C44, by material and method

Cr3Si-type V3Ge. Experiment gives 69.55 GPa (A15, single crystal, 298 K) and 70 GPa (A15). Calculations give 48.5 GPa with rVV10, 49.9 GPa with DFT (PBE), 64.35 GPa with PET-OMAD-S (machine-learned potential), 49.4 GPa with optB86b-vdW, 61.2 GPa with r2SCAN meta-GGA, 56.6 GPa with DFT (PBEsol), 60.7 GPa with DFT-LDA and 53.5 GPa with MS2.

calomel (HgCl). Experiment gives 8.46 GPa (calomel, single crystal, 293 K) and 8.5 GPa. Calculations give 8.28 GPa with rev-vdW-DF2, 11.4 GPa with DFT-LDA and 9.37 GPa with r2SCAN+rVV10.

fcc Ir (Fm-3m). Experiment gives 256 GPa (single crystal, 300 K) and 270 GPa (0 K). Calculations give 88.31 GPa with CHGNet 0.3.0 (machine-learned potential), 265 GPa with rev-vdW-DF2, 333 GPa with r2SCAN0, 292.3 GPa with AM05, 293.6 GPa with DFT-LDA, 237 GPa with rVV10, 306 GPa with HSE06 hybrid DFT and 276.5 GPa with r2SCAN meta-GGA.

AlB2-type ZrB2 (P6/mmm). In the lab it is 247.5 GPa (single crystal, 300 K) and 248 GPa (hexagonal). Calculations give 256.3 GPa with r2SCAN meta-GGA, 250 GPa with DFT (PBE), 270 GPa with PBE+D3, 275.7 GPa with DFT-LDA, 265.7 GPa with DFT (PBEsol), 281 GPa with revPBE+D3, 271.2 GPa with HSE06 hybrid DFT and 277 GPa with PBE0.

brucite Mg(OH)2 (P-3m1). Measurements give 21.7 GPa (brucite, trigonal, single crystal, 300 K, Brillouin scattering). Calculations give 31.9 GPa with r2SCAN+rVV10, 19.4 GPa with vdW-DF2, 27.6 GPa with r2SCAN meta-GGA, 18.4 GPa with DFT (PBE), 27.7 GPa with DFT (PBEsol), 27.8 GPa with vdW-DF-cx, 37 GPa with DFT-LDA and 22 GPa with PBE0.

1T-TiSe2 (P-3m1). In the lab it is 14.3 GPa (trigonal, single crystal, inelastic neutron scattering). Calculations give 2.1 GPa with DFT (PBE), 2.2 GPa with PBE0, 18.4 GPa with vdW-DF3-opt2, 13.7 GPa with r2SCAN+rVV10, 7.4 GPa with r2SCAN meta-GGA, 22.7 GPa with DFT-LDA, 8.2 GPa with SCAN and 6.4 GPa with AM05.

B2 MgAg (Pm-3m). Experiment gives 47.5 GPa (at 300 K, by ultrasonic pulse-echo, on a single crystal), 48 GPa (B2, single crystal, 298 K), 49.4 GPa (beta', single crystal, 200 K) and 47.55 GPa (beta', single crystal, 300 K). Calculations give 56.05 GPa with DFT (PBEsol), 33.2 GPa with vdW-DF2, 48.91 GPa with DFT (PBE), 46.8 GPa with optB88-vdW, 55.01 GPa with r2SCAN meta-GGA, 23.94 GPa with SevenNet-l3i5 (machine-learned potential), 45.4 GPa with B3LYP and 48.22 GPa with PBE+D2.

cuprite Cu2O. Measurements give 12.1 GPa (pulse-echo), 10.9 GPa (cubic) and 13.6 GPa (cuprite, 293 K). Calculations give 4.15 GPa with PET-OMat-S (machine-learned potential), 2.33 GPa with DFT-LDA, 6.49 GPa with r2SCAN meta-GGA, 4.64 GPa with DFT (PBEsol), -8.14 GPa with SevenNet-0 (machine-learned potential), 4.78 GPa with r2SCAN+D4, 6.51 GPa with DFT (PBE) and 7.35 GPa with PET-MAD-S 1.6 (machine-learned potential).

alpha2-Ti3Al. Experiment gives 64.1 GPa (single crystal, rectangular parallelepiped resonance). Calculations give 66.09 GPa with r2SCAN meta-GGA, 58.99 GPa with DFT (PBEsol) and 10.1 GPa with PET-OMAD-S (machine-learned potential).

A15 Nb3Sn (Pm-3n). In the lab it is 39.6 GPa (300 K) and 40.8 GPa (A15). Calculations give 26 GPa with DFT (PBE), 25.1 GPa with rVV10, 28.4 GPa with vdW-DF3-opt2, 33.8 GPa with DFT (PBEsol), 31.8 GPa with vdW-DF-cx, 39.3 GPa with revPBE+D3, 8.2 GPa with PBE0 and 36.8 GPa with DFT-LDA.

sphalerite (ZnS). Experiment gives 46.2 GPa (cubic ZnS structure) and 46.1 GPa (zincblende, 300 K). Calculations give 47.21 GPa with PET-OMAD-S+D3(BJ) (machine-learned potential), 47.02 GPa with PET-OMat-S+D3(BJ) (machine-learned potential), 45.71 GPa with DFT (PBE), 48.5 GPa with HSE06 hybrid DFT, 46.5 GPa with PW91, 48.4 GPa with DFT (PBEsol), 45.74 GPa with revPBE+D3(BJ) and 51.81 GPa with DFT-LDA.

Mo5SiB2 (I4/mcm). Experiment gives 174 GPa (single crystal). Calculations give 176 GPa with r2SCAN meta-GGA.

B2 YMg. In the lab it is 39 GPa. Calculations give 44.5 GPa with r2SCAN+rVV10, 41.9 GPa with DFT-LDA, 48.3 GPa with HSE12+SOC, 44.83 GPa with r2SCAN meta-GGA, 39 GPa with rev-vdW-DF2, 41.2 GPa with PBE+D3, 45.4 GPa with HSE06 hybrid DFT and 42.9 GPa with revPBE+D3.

CeIrIn5 (P4/mmm). Measurements give 46.2 GPa (tetragonal, single crystal, 295 K, resonant ultrasound). Calculations give 46.9 GPa with r2SCAN meta-GGA.

GdB6 (Pm-3m). Measurements give 42 GPa (single crystal, 200 K, ultrasonic). Calculations give 54.8 GPa with PBE0, 54.3 GPa with HSE06 hybrid DFT, 54 GPa with DFT-LDA, 56.6 GPa with r2SCAN+D3, 51 GPa with optB86b-vdW, 55.4 GPa with r2SCAN meta-GGA, 49.83 GPa with DFT (PBE) and 50 GPa with DFT (PBEsol).

RbF (Fm-3m). Experiment gives 9.3 GPa (295 K) and 9.1 GPa (rock salt, single crystal). Calculations give 9.13 GPa with MACE-MPA-0+D3(BJ) (machine-learned potential), 10.21 GPa with PBE+D4, 9.97 GPa with DFT-LDA and 9.18 GPa with SCAN.